Compound & Symmetry & System & Method & Remark & Result & observed \\
\hline
BiSbS$_{3}$ & - & atomically thin sheet & HSE03 & doubtful & ionization energy 6.3 eV & - \\
MnP-type NiSi & Pnma, orthorhombic & - & PET-MAD-S 1.6 (machine-learned potential) & - & volume 12 Å³/atom & volume = 12.15 Å³/atom (diffraction) \\
BiSbSeTe$_{2}$ & - & atomically thin sheet & r2SCAN & - & theoretical smallest direct gap 1.157 eV & - \\
W$_{2}$NbCrN$_{4}$ & P3m1, trigonal & biaxially strained by +2% in the (0001) plane & r2SCAN & - & strain normal to the (0001) plane -1.011 % & - \\
diamond-cubic Ge & Fd-3m & - & PBE & - & shear modulus (Hill average) 44.23 GPa; Young's modulus (Hill average) 106.4 GPa; elastic constant C11 104.1 GPa; elastic constant C12 37.36 GPa; elastic constant C44 53.39 GPa; Poisson's ratio (Hill average) 0.203 & shear modulus = 54.5 GPa (isotropic aggregate from single-crystal elastic data), Young's modulus = 130 GPa, C11 = 128.5 GPa (single crystal, 298 K, adiabatic), C12 = 48.3 GPa (single crystal, 298 K, adiabatic), C44 = 67 GPa (single crystal, 293 K, ultrasonic), Poisson's ratio = 0.27 (diamond, 300 K) \\
Sc$_{2}$InAlO$_{6}$ & R3, rhombohedral & - & PBEsol & doubtful: it includes the strain energy of another functional's geometry & formation energy -3.0 eV/atom & - \\
AgMg & R-3m & - & PBE & - & theoretical band gap 0.0 eV & AgMg (Pm-3m): band gap = 0 eV (metallic, no gap) \\
Zr$_{3}$NbN$_{4}$ & I4/mmm, tetragonal & - & PBE & - & density of states within about 0.4 eV of the Fermi level 0.411 states/eV per atom; energy relative to the P4/mmm order 1.045 meV/atom & - \\
Al$_{2}$TaNbO$_{8}$ & Cm, monoclinic & biaxially strained by -2.4% in the (010) plane & PBE & - & energy relative to the unstrained cell 16.81 meV/atom; mean in-plane stress, positive in tension -9.470 GPa & - \\
Cs$_{2}$LiScCl$_{6}$ & R$\bar{3}$m, rhombohedral & (10$\bar{1}$0) in-plane biaxial strain of +3.6%, no out-of-plane cell relaxation & PBEsol & - & theoretical band gap 3.9 eV & - \\
BaCdAsF & P4/nmm & +2% uniaxial strain along [001] & PBEsol & doubtful & mean electronic relative permittivity 8.560; long-wavelength refractive index (mean over directions) 2.926 & - \\
Mg$_{2}$Pb$_{3}$S$_{4}$Se & Imm2, orthorhombic & - & PET-MAD-S 1.6 (machine-learned potential) & - & formation energy -1.0 eV/atom & - \\